Calculated properties

crystal	symmetry	system	functional	remark	result	measured
Ge7Zr10	P-31m	-	DFT-PBEsol	-	N(E) within ~0.4 eV of EF 0.572 states/eV per atom	-
C3GeSi3Sn	P3m1	under 3 GPa pressure	DFT-r2SCAN	-	volumetric change -2.029 %	-
PdNiGe2	Pmn21	+2% uniaxial strain along [010]	DFT-PBE	-	unit cell dimension a 3.452 Å; cell length b 5.790 Å; c lattice constant 6.121 Å; ρ 8.426 g/cm³; mean nearest-neighbour (NN) spacing 2.442 Å; min. Ni–1NN distance 2.442 Å	-
As2BeGe	R3m	-	PET-MAD-S 1.6 (machine-learned potential)	without LO-TO splitting	highest phonon wavenumber at q = 0 (without LO–TO splitting) 525 cm⁻¹	-
Ge	-	isolated sheet	DFT-PBE	-	mean nearest-neighbour (NN) spacing 2.371 Å; vertical distance between the top and bottom atoms 0.000 Å; unit cell dimension a 4.107 Å; average distance from the Ge site to its 3 nearest neighbors 2.371 Å	-
rock-salt VN	Fm-3m	-	DFT-PBEsol	doubtful: two programs disagree under PBEsol	arithmetic mean of the Voigt and Reuss shear moduli 173.1 GPa; isotropic Young's modulus in the Voigt–Reuss–Hill (VRH) scheme 444.0 GPa; elastic stiffness coefficient c11 680.6 GPa; VRH Poisson's ratio 0.283; vL (polycrystal) 9.514 km/s; transverse elastic wave velocity in the polycrystal 5.234 km/s	shear modulus = 159 GPa (isotropic average), Young's modulus = 380 GPa (cubic, 298 K); VN (Fm-3m): C11 = 533 GPa (film, line-focus acoustic microscopy), Poisson's ratio = 0.256 (film, VRH average of measured elastic constants)
SnTe8WZr2	Pm	under 4 GPa pressure	DFT-r2SCAN	-	N(E) within ~0.4 eV of EF 0.425 states/eV per atom	-
AgNiCu2	P4mm	-	RPBE	doubtful	N(E) within ~0.2 eV of EF 0.519 states/eV per atom	-
AlGa5N5P	P3m1	(0001) biaxial strain, ε = +3%	PBE+D3	-	calculated energy gap 0.0 eV	-
3R-MoS2	-	-	GW (G0W0 from PBE)	-	calculated smallest direct gap 2.209 eV	-
CaEuO6Ti2	I-42m	-	AM05+U	-	net magnetic moment μ 0.7 μB/atom	-
C8Hf4W3Zr	Cm	(001) biaxial strain, ε = +1.2%	DFT-r2SCAN	-	N(E) within ~0.4 eV of EF 0.249 states/eV per atom	-
HgPb4Pd	I422	-	rSCAN	-	N(E) within ~0.2 eV of EF 0.394 states/eV per atom	-
PtNi	P-6m2	-	DFT-PBEsol	-	N(E) within ~0.2 eV of EF 1.694 states/eV per atom; mean magnitude of the group velocity on the Fermi surface 2.458 10⁵ m/s; spin polarisation near the Fermi level -74.31 %; max. atomic spin moment ms 0.801 Bohr magnetons; isotropically averaged Drude plasma energy 6.217 eV; ab-plane unscreened plasma frequency 6.748 eV	Ni0.5Pt0.5 (alloy, Fm-3m): ordered moment = 0.28 μB (for Ni, magnetic diffuse neutron scattering)
Co2HfSi2V	Pmc2_1	-	TPSS	-	N(E) within ~0.4 eV of EF 0.725 states/eV per atom	-
AlIn2N5Sc2	R3m	-	revPBE	-	electron effective mass 0.58 m₀	-
Al5Cu3Pt2	P4/mmm	(001) biaxial strain, ε = +1.5%	DFT-r2SCAN	-	calculated energy gap 0.0 eV	-
GaInSe2	-	isolated sheet, uniaxially strained by -1% along a shortest lattice vector	HSE06@PBE	-	calculated smallest direct gap 2.494 eV	-
PFeO3	P4mm	at 5 GPa	r²SCAN+rVV10	-	net magnetic moment μ 1.0 μB/atom	-
As2MgPt	R3m	-	PET-OMat-S (machine-learned potential)	-	formation energy -0.1 eV atom⁻¹	-
BeZnS2	P3m1	-	MACE-MPA-0 (machine-learned potential)	-	formation energy -0.9 eV atom⁻¹	-
delafossite AgCrO2	R-3m	-	DFT-r2SCAN	-	net magnetic moment μ 0.8 μB/atom	-
HfO8TiZr2	C222	(001) biaxial strain, ε = -1%	DFT (LDA)	-	electron effective mass 0.75 m₀	-
6H-CSi	-	under biaxial strain of +2% in the (0001) plane, other dimensions fixed	DFT-PBEsol	doubtful	E_strain 14.90 meV atom⁻¹	-
AgAl4NiRu2	R-3m	-	DFT (LDA)	-	atomic volume 13 Å³/atom	-
cubic KO3Ta	-	-	PBE0	-	calculated energy gap 4.2 eV	band gap = 3.6 eV (n-type)
GeSeSnTe	R3m	-	DFT (LDA)	-	electron effective mass 0.27 m₀	-
SSeTe2Zn4	Pm	-	PBE+D3	-	electron effective mass 0.09 m₀	-
Cd4MgO5	R-3m	-	MACE-MPA-0 (machine-learned potential)	-	elastic stiffness coefficient c44 46.41 GPa; VRH Poisson's ratio 0.329; vL (polycrystal) 5.160 km/s; transverse elastic wave velocity in the polycrystal 2.603 km/s; Debye temperature (elastic) 371.4 K	-
B4GeLi	Pmmm	-	DFT-PBE	-	ρ 3.557 g/cm³; mean nearest-neighbour (NN) spacing 1.992 Å; unit cell dimension a 3.047 Å; cell length b 3.641 Å; c lattice constant 5.167 Å; average distance from the Li site to its 12 nearest neighbors 2.517 Å	-
Cd2Mg2O7Zn3	R3m	(0001) biaxial strain, ε = +1.2%	BLYP+D3	-	atomic volume 14 Å³/atom	-
Ag3Ge2Zn3	Pmm2	(001) biaxial strain, ε = +0.8%	PET-OMAD-S (machine-learned potential)	-	atomic volume 16 Å³/atom	-